Computed values

At the r2SCAN, from the Fermi surface level, TiTe3 (P21/m, no. 11) shows a mean plasma frequency of 3.90 eV. According to r2SCAN+rVV10, from the Fermi surface, Rb2Zn5Sb4 (Cmcm, no. 63) has a mean plasma frequency of 0.57 eV. In the lab, YB6 (Pm-3m) shows a plasma energy of 5.2 eV (by optical spectroscopy, on a single crystal). According to r2SCAN, from the Fermi surface, YB6 (Pm-3m) has a mean plasma frequency of 5.90 eV. According to r2SCAN, from the Fermi surface, MoSn2 (P6222, no. 180) has a mean plasma frequency of 2.45 eV. According to r2SCAN, from the Fermi surface, Ag2In3 (P-3m1, no. 164) has a mean plasma frequency of 7.34 eV. At the r2SCAN, from the Fermi surface level, Zr2AsSe (R3m, no. 160) shows a mean plasma frequency of 3.89 eV. According to r2SCAN, from the Fermi surface, Pt2CuBe (P4/mmm, no. 123) has a mean plasma frequency of 6.89 eV. According to r2SCAN, from the Fermi surface, BaRuB (P4/nmm, no. 129) has a mean plasma frequency of 2.51 eV. According to r2SCAN, from the Fermi surface, Cu3Sn (Cmcm) has a mean plasma frequency of 6.43 eV. At the r2SCAN, from the Fermi surface level, BaCuAs (P63/mmc, no. 194) shows a mean plasma frequency of 0.83 eV. According to r2SCAN, from the Fermi surface, La2TeI2 (R-3m, no. 166) has a mean plasma frequency of 2.75 eV. According to r2SCAN+rVV10, from the Fermi surface, Y2Zn2Te (P-6m2, no. 187) has a mean plasma frequency of 2.90 eV.